TaMoCo2 (space group Cmmm) / PET-OMat-S (machine-learned potential) / average volume per atom: 13.5 Å3/atom
B19 MoIr (space group Pmma), +2% strain applied along the [010] axis / DFT-r2SCAN / average volume per atom: 15.0 Å3/atom; vs experimental value: unstrained MoIr (Pmma): volume = 14.64 Å³/atom (diffraction)
PdZn3 (space group P-6m2) / CHGNet 0.3.0 (machine-learned potential) (remark: doubtful: it relaxed to a cell whose proportions differ from the given one's by over 8%) / c44: 4.75 GPa / isotropic Poisson ratio (VRH): 0.442 / longitudinal acoustic velocity (polycrystalline average): 3.346 km s⁻¹ / polycrystalline transverse sound velocity: 1.079 km s⁻¹ / Debye temperature from elastic constants: 147.9 K
AuIn (space group Cmmm) / DFT-PBE / DOS near EF (about ±0.2 eV): 0.366 states/eV per atom / relative energy vs. the P4/mmm polymorph: -10.01 meV/atom
NbMo (space group Pm-3m) / DFT-PBE / isotropic Poisson ratio (VRH): 0.335 / longitudinal acoustic velocity (polycrystalline average): 5.896 km s⁻¹ / polycrystalline transverse sound velocity: 2.937 km s⁻¹ / Debye temperature from elastic constants: 383.3 K; vs experimental value: Nb0.5Mo0.5 (alloy, bcc, Im-3m): Debye temperature = 380 K (calorimetric)
Ge3SiO8 (space group Cmmm), +1.5% equibiaxial strain in (100) / DFT-PBE / average volume per atom: 9.5 Å3/atom
cesium silver indium chloride double perovskite / r²SCAN+D3(BJ)+SOC / calculated lowest direct band-gap energy E_dir: 1.557 eV
ZrSiC2 (space group P6_3mc), -3% equibiaxial strain in (0001) / DFT-PBEsol / lattice constant a: 3.186 Å / lattice parameter c: 11.41 Å / theoretical density: 4.746 g/cm3 / mean NN distance: 1.953 Å / shortest C–X distance (X in the first shell): 1.900 Å / longest center-to-vertex distance in the C coordination polyhedron: 2.090 Å